First-principles data

r2SCAN predicts that AlLi4N6SiSr2Y (space group #8) has an average volume per atom of 12.8 Å^3/atom.
r2SCAN predicts that Ni43Au14Al2 (space group P-3) has an average volume per atom of 12.3 Å^3/atom.
r2SCAN+rVV10 predicts that F3O3TaZr (space group #62) has an average volume per atom of 16.0 Å^3/atom.
r2SCAN predicts that SScZr2 (space group #86) has an average volume per atom of 19.3 Å^3/atom.
r2SCAN+rVV10 predicts that HgK2 (space group #194) has an average volume per atom of 49.8 Å^3/atom.
r2SCAN+rVV10 gives CsTh2P3 (space group P-3m1) an average volume per atom of 30.6 Å^3/atom.
r2SCAN+rVV10 predicts that MgCd2ZnTe4 (space group I-42m) has an average volume per atom of 32.6 Å^3/atom.
r2SCAN+rVV10 predicts that TlAl3(BO3)4 (space group R32) has an average volume per atom of 8.9 Å^3/atom.
r2SCAN predicts that CaO2Y (space group #166) has an average volume per atom of 13.7 Å^3/atom.
r2SCAN predicts that MgSeO3·3H2O (space group #198) has an average volume per atom of 9.6 Å^3/atom.
r2SCAN+rVV10 predicts that Be4Mg3Te7 (space group #156) has an average volume per atom of 24.5 Å^3/atom.
r2SCAN+rVV10 predicts that CdIn4Li4S6Se4Zn (space group #11) has an average volume per atom of 23.8 Å^3/atom.
Experimentally, CdGa2S4 (I-4) has a volume of 22.37 Å³/atom (diffraction). HSEsol gives CdGa2S4 (space group #5) an average volume per atom of 22.2 Å^3/atom.
r2SCAN gives LiMo2O6 (space group #136) an average volume per atom of 11.0 Å^3/atom.
HSE06+D3 predicts that TlBi4In6SbS18 (space group Pm) has an average volume per atom of 22.9 Å^3/atom.
r2SCAN gives LuAu3O6 (space group P3121) an average volume per atom of 13.8 Å^3/atom.
r2SCAN predicts that GaIr2Ta (space group #123) has an average volume per atom of 15.1 Å^3/atom.
r2SCAN gives InNbSe8W3 (space group #194) an average volume per atom of 25.2 Å^3/atom.
r2SCAN predicts that CaZr2O2 (space group R-3m) has an average volume per atom of 15.0 Å^3/atom.
r2SCAN+rVV10 predicts that SrCaZnBi2 (space group Cmc21) has an average volume per atom of 30.8 Å^3/atom.
r2SCAN+rVV10 predicts that Ru2SbSc (space group #225) has an average volume per atom of 15.8 Å^3/atom.
In experiments on Ga2NiSc (Cmcm), the volume is 15.59 Å³/atom (diffraction). r2SCAN predicts that Ga2NiSc (space group #63) has an average volume per atom of 15.3 Å^3/atom.
r2SCAN+rVV10 predicts that Al2C5Cd2Ti9Tl2 (space group #187) has an average volume per atom of 14.8 Å^3/atom.
In the lab, O3PrSc (Pnma) shows a volume of 13.01 Å³/atom (298 K, diffraction). r2SCAN gives orthorhombic O3PrSc an average volume per atom of 13.2 Å^3/atom.
Experimentally, Ag (Fm-3m) has a volume of 17.06 Å³/atom (diffraction). r2SCAN+rVV10 gives Ag (space group #71) an average volume per atom of 18.1 Å^3/atom.
r2SCAN predicts that Ge6Ir8PbSi2Sr2Th (space group #99) has an average volume per atom of 18.4 Å^3/atom.
r2SCAN predicts that C19Hf26Mo4N13Ta2 (space group #123) has an average volume per atom of 11.8 Å^3/atom.
r2SCAN+rVV10 predicts that Bi2Cr3O12 (space group #15) has an average volume per atom of 13.2 Å^3/atom.
r2SCAN predicts that C3Ga3ScTi2V3 (space group #36) has an average volume per atom of 13.0 Å^3/atom.
Experiment gives CuNa2P (Cmcm) a volume of 20.05 Å³/atom (diffraction). r2SCAN predicts that CuNa2P (space group #63) has an average volume per atom of 19.4 Å^3/atom.
HSEsol predicts that Cd8Mg27SnTe36 (space group #6) has an average volume per atom of 33.3 Å^3/atom.
r2SCAN+rVV10 predicts that Tl4MgTe3 (space group I4/mcm) has an average volume per atom of 30.4 Å^3/atom.